formula & space group & expt. & functional & average volume per atom [Å3/atom] \\
\hline
RbCoC$_{2}$N$_{2}$ & Amm2, orthorhombic & - & r²SCAN & 16.7 \\
Ca2Pr7Cu2Bi9 & P-3 & - & PBE & 32.6 \\
ArAl2F6 & Fd-3m & - & PBE & 13.2 \\
NbNaS$_{2}$ & P6$_{3}$/mmc, hexagonal & volume 17.81 Å³/atom (diffraction) & HSE06 & 17.6 \\